| Formula | Space group | System | measured | Theory | Remark | Result |
|---|---|---|---|---|---|---|
| Sn2TeS3 | C2 | - | - | GGA-PBEsol | - | volume 30.2 Å³ per atom |
| AlInNSb | P3m1 | - | - | GGA-PBE | - | density of states within about 0.4 eV of the Fermi level 0.224 states/eV per atom |
| scandium aluminate | Pm-3m | - | - | TPSS | - | mean electron effective mass 0.60 electron masses |
| BaTiO3 | Amm2 | - | BaTiO3 (phase not stated): electron mass = 10 m_e (smallest effective mass, slightly oxygen-deficient) | GGA-PBEsol | - | mean electron effective mass 0.68 electron masses |
| lead(II) chloride | - | 2D sheet, parallel bilayer, Cl-on-Cl stacking | - | HSE06@PBE | - | calculated band gap 4.01 eV |
| ordered Hf₀.₅Ti₀.₅Si | Pmc2₁ | superlattice period 1 + 1 | - | r²SCAN | - | mean distance from Hf to its 7 nearest neighbours 2.695 Å |
| SnBiPtPd | P3m1 | superlattice period 1 + 1 | - | GGA-PBE | - | density 11.80 g/cm³; mean distance to the nearest neighbour 2.788 Å; lattice constant a 4.258 Å; lattice constant c 5.640 Å; mean distance from Pd to its 8 nearest neighbours 2.839 Å; mean distance from Pt to its 8 nearest neighbours 2.823 Å |
| ZrSSe | - | 2D sheet, bilayer, parallel stacking, Se over Zr | - | PBE+D3(BJ) | doubtful | ionization potential 5.68 eV |
| InSe | - | sheet | - | PBE+D3 | - | electron affinity 4.33 eV |
| NiSi2 | Fm-3m | - | volume = 13.17 Å³/atom (diffraction) | GFN1-xTB (tight binding) | - | volume 15.0 Å³ per atom |
| zirconium ditelluride | - | 2D sheet, 2L, θ = 180°, Te atop Te | - | PBE+D3(BJ) | - | lattice constant a 3.888 Å; mean distance to the nearest neighbour 2.892 Å; height between the outermost atoms 11.02 Å; spacing of the two layers' centres 7.357 Å |
| Co₂HfGe | P4/mmm | - | - | GGA-PBEsol | - | density 11.42 g/cm³; mean distance to the nearest neighbour 2.575 Å; lattice constant a 3.119 Å; lattice constant c 5.519 Å; mean distance from Ge to its 8 nearest neighbours 2.547 Å |